Simulation summary

MnSnF4 (space group C2/c); r²SCAN; largest spin moment on one atom: 4.600 μB
LiAsCr4O8 (space group I-4m2), (001) biaxial strain, ε = -0.5%; PBEsol; largest spin moment on one atom: 2.245 μB; energy relative to the unstrained cell: 0.283 meV/atom; mean in-plane stress, positive in tension: -0.891 GPa
Hf2TcFe3 (space group P63/mmc); PBE; largest spin moment on one atom: 1.660 μB
neodymium oxybromide (space group P4/nmm); HSEsol (remark: not the ground state); largest spin moment on one atom: 2.842 μB
Ag2MnO2F (space group P-3m1); r²SCAN; largest spin moment on one atom: 3.870 μB
siderite (ferrous carbonate); PBE (remark: not the ground state); largest spin moment on one atom: 3.394 μB [experiment: ordered moment = 5 μB (calcite type, for Fe, neutron diffraction)]
Ba2SrCr6O15 (space group C2); r²SCAN; largest spin moment on one atom: 2.760 μB
Ca2VGe2O8 (space group P4bm); PBE+U; largest spin moment on one atom: 1.040 μB
chromium trichloride (space group R-3), at the lattice parameters of CrBr3; r2SCAN+rVV10; largest spin moment on one atom: 2.765 μB [experiment: unstrained CrCl3 (P3112): ordered moment = 2.82 μB (for Cr, 4.2 K)]
CGT (space group R-3), at the lattice parameters of CrSiTe3; rev-vdW-DF2; largest spin moment on one atom: 2.992 μB [experiment: unstrained CrGeTe3 (layered van der Waals crystal, ferromagnetic, R-3): ordered moment = 3 μB (single crystal, for Cr, 10 K, magnetization)]
Fe3GeS4O (space group P-6m2), +2.4% biaxial strain in the (0001) plane; HSE06; largest spin moment on one atom: 3.608 μB
CsCoP3O9 (space group P1); r²SCAN; largest spin moment on one atom: 2.750 μB